First-principles data

Crystal; Symmetry; System; Functional; Remark; Result; measured
ordered Ba0.5Sr0.5Hf0.5Zr0.5O3; #47; on the lattice of BaCaHfZrO6; HSE06@PBE; -; computed band gap 5.28 eV; -
Al3PAsSb; #156; -; PET-MAD-S 1.6 (machine-learned potential); -; lowest optical phonon at the zone centre (negative if imaginary) 58.93 cm⁻¹; -
Fe2CoNi; P4/mmm; -1% biaxial strain in the (001) plane; PBE; -; volume 11.5 Å³/atom; -
cesium lead iodide dibromide; #123; -; PBE; -; hole mass (harmonic mean over directions) 0.170 m_e; -
ZrTaN2; P-3m1; -; PBE; -; bulk modulus 266 GPa; -
PbLi2Sn; Fm-3m; +1.5% shear strain between [110] and [001]; MACE-MPA-0 (machine-learned potential); -; "energy relative to the unstrained cell 0.323 meV/atom; shear stress 0.316 GPa"; -
PbSi5N8; #216; -; GFN1-xTB (tight binding); -; mean electron effective mass 0.37 m_e; -
hcp magnesium metal; -; -; PBEsol; -; volume 22.4 Å³/atom; volume = 23.79 Å³/atom (diffraction)
CuFeCl4; -; free-standing 2D crystal, +1% biaxial strain in its plane; PBE; -; work function 6.35 eV; -
TiRu3O8; #10; -2% biaxial strain in the (001) plane; PBEsol; -; "density of states within about 0.4 eV of the Fermi level 0.638 states/eV per atom; energy relative to the unstrained cell 7.397 meV/atom; mean in-plane stress, positive in tension -5.456 GPa"; -
aluminium arsenide; -; -; PET-OMAD-S (machine-learned potential); -; formation energy -0.43 eV/atom; formation enthalpy = -27.8 kcal/mol (298 K)
WSeTe; -; sheet; PBE; doubtful; electron affinity 3.23 eV; -
ruthenium metal; -; -; PBE; -; volume 13.8 Å³/atom; volume = 13.55 Å³/atom (diffraction)
vanadium(IV) oxide(B); -; +2% biaxial strain in the (100) plane; r2SCAN; -; "density of states within about 0.4 eV of the Fermi level 0.369 states/eV per atom; spin polarisation near the Fermi level 99.98 %; largest spin moment on one atom 0.980 μB"; -
Ti4S5Se3; P3m1; P3m1 order with 10% unlike pairs; PBE+D3(BJ); -; "density of states within about 0.4 eV of the Fermi level 0.406 states/eV per atom; energy relative to the P3m1 order with 25% unlike pairs 0.372 meV/atom"; -
Na2BiSbO6; #146; +1% biaxial strain in the (0001) plane, other dimensions held; r2SCAN; -; mean electron effective mass 0.45 m_e; -